Computed values

r2SCAN run on Sc2C in P-3m1, no. 164, iron dissolved at low concentration finished: Sc-site substitutional solution enthalpy of Fe = 1.58 eV, enthalpy of solution of Fe substituting for Sc at the solubility limit = 1.70 eV, misfit volume of substitutional iron on the scandium sublattice = -8.0 Å³, Fe–vacancy binding energy for Fe on the Sc site = 0.23 eV
r2SCAN+rVV10 run on NiAs-type TiAs, (20-21) surface finished: surface energy per unit area = 1.67 J m⁻²
r2SCAN+rVV10 run on CdBeTe2 in Pna21, interstitial H finished: effective volume of one added hydrogen atom = 1.3 Å³, change in the cell's net magnetic moment due to a single hydrogen interstitial = 0.00 μ_B
r2SCAN run on BaAg2SnS4 in I222 finished: magnetic moment = 0.00 Bohr magnetons per atom
r2SCAN run on NiCuAl in Cmcm finished: calculated density = 7.09 g/cm³, energy above the lowest-energy combination of other phases = 37 meV atom⁻¹, E_coh per atom = 4.46 eV per atom, total DOS at the Fermi energy = 0.26 per eV per atom
r2SCAN run on TiMoN2 in Pnma, no. 62, (100) surface finished: workfunction = 3.61 eV
r2SCAN run on MnAl3 in P-6m2, no. 187, (10-11) surface finished: surface energy per unit area = 1.34 J m⁻²
HSE06 run on CaTi2SnO6 in Pmc2_1, no. 26 finished: volume per atom = 11.9 Å³ per atom
r2SCAN run on Li3Rh2In3 in R3m finished: volume per atom = 16.3 Å³ per atom
r2SCAN run on YPdAl in Pnma, no. 62, (210) surface finished: surface energy per unit area = 1.31 J m⁻²
r2SCAN run on KZn4P3 in R-3m, no. 166 finished: volume per atom = 19.9 Å³ per atom [observed: volume = 20.19 Å³/atom (200 K, diffraction)]
the study of adsorption in HSE06 (starting from r2SCAN+rVV10's structures) run on Sb2AsSe2 in C2/m, no. 12, (20-1) surface finished: ΔE_ads(CO) at the HSE06 level = -0.04 eV
HSE06, as a correction to r2SCAN+rVV10 run on CaHgO2 in R-3m, no. 166, (01-12) surface finished: HSE06-calculated ionization energy (IE) = 6.32 eV, EA (HSE06, most stable surface) = 2.50 eV
HSE06 with spin-orbit coupling where it matters, averaged at 300 K, over all directions run on Sc2Ti2O7 in C2/m finished: ⟨m_h*⟩ (HSE06) = 1.74 m0
r2SCAN run on Hf2Ni3Si in P6_3/mmc, no. 194, (11-22) surface, spin-restricted finished: workfunction = 4.16 eV
r2SCAN+rVV10 run on Rb4OI in Cmcm, no. 63 finished: exfoliation energy normalised by in-plane area = 21.3 meV/Å^2, exfoliation energy without dispersion correction = 16.98 meV/Å^2